Computed values

With PBEsol, we obtain for silver copper selenide (P6_3/mmc, hexagonal) (with the lattice vectors of NaCuSe) an average DOS within approximately ±0.2 eV of the Fermi level of 0.088 states/eV per atom.
With HSE03, we obtain for MnPd4Au (P-1) a calculated electronic band gap of 0.00 eV.
Calculations on Ti6CoS2 (P-62m) (+1.8% shear strain between [0001] and [1-100]) with r2SCAN yield an average DOS within approximately ±0.2 eV of the Fermi level of 0.602 states/eV per atom, a ΔE vs. the undeformed cell of 1.446 meV atom⁻¹ and a τ_shear of 1.786 GPa.
With r2SCAN, we obtain for ordered ScAs0.5Sb0.5 (Imma, orthorhombic) a crystal density of 5.162 g/cm³, a mean nearest-neighbour distance of 2.807 Å, a lattice constant a of 8.024 Å, a length of lattice vector b of 11.38 Å and a lattice parameter c of 8.077 Å.
With PET-OMAD-S (machine-learned potential), we obtain for ZnAl3AsTe4 (P1, triclinic) (remark: without LO-TO splitting) a top zone-centre optical mode of 355 cm^-1.
With HSE06, we obtain for UPd2Si2 (I4/mmm, tetragonal) (biaxially strained by +3.6% in the (001) plane) (remark: doubtful: the result may have an error that comes from the set-up or the analysis) a maximum atom-resolved spin moment of 2.262 Bohr magnetons. Experiment gives unstrained UPd2Si2 (ThCr2Si2 type, I4/mmm) an ordered moment of 1.9 μB (for U, 8 K, elastic neutron scattering).
With SevenNet-l3i5 (machine-learned potential), we obtain for Co2Au2CuSb (P-6m2, hexagonal) a formation energy from the elements of 0.21 eV per atom.
With SCAN+rVV10, we obtain for USbBi (P4/nmm) (+3.6% biaxial strain in the (001) plane) a calculated electronic band gap of 0.00 eV.
Calculations on ZnSbP (R3m, rhombohedral) (with the lattice vectors of HgSbP) with TASK yield an average DOS within approximately ±0.2 eV of the Fermi level of 0.355 states/eV per atom and an average Fermi velocity of 7.455 10⁵ m/s.
With LDA, we obtain for B2 PdCu (Pm-3m, cubic) an elastic stiffness constant C44 of 117.1 GPa and a VRH Poisson's ratio of 0.374.
With N12-SX, we obtain for L12 Cu3Ag (Pm-3m) an average DOS within approximately ±0.2 eV of the Fermi level of 0.291 states/eV per atom and an average Fermi velocity of 10.42 10⁵ m/s.
With HSE06, we obtain for Be4Zn2Se5Te (P3m1) (+1% biaxial strain in the (0001) plane) an out-of-plane strain normal to (0001) of -0.404 %.
With PBEsol, we obtain for Cs2LiCrBr6 (P-3m1) (spins parallel) a lattice constant a of 7.445 Å, a lattice parameter c of 6.332 Å, a crystal density of 4.393 g/cm³ and a mean nearest-neighbour distance of 2.761 Å.
Calculations on InBNP (C2/m, monoclinic) with vdW-DF2 yield a volume of 17.4 Å^3/atom.
With PBEsol, we obtain for CaPd4O8 (R-3m, rhombohedral) (biaxially strained by +3% in the (0001) plane) (remark: doubtful: the average over energy may be far from the value at the Fermi level itself, and can even change the other way) an average DOS within approximately ±0.4 eV of the Fermi level of 0.722 states/eV per atom.
With r²SCAN+D3(BJ), we obtain for C10H5FN2 (P-1) (at 1.5 GPa) (remark: doubtful: two programs disagree under rVV10) a length of lattice vector b of 6.755 Å and a lattice parameter c of 8.731 Å. Experimentally, C10H5FN2 (P-1) has a = 6.954, b = 7.366, c = 9.149 Å (single crystal, 293 K, single-crystal X-ray diffraction, on the paper's own axes).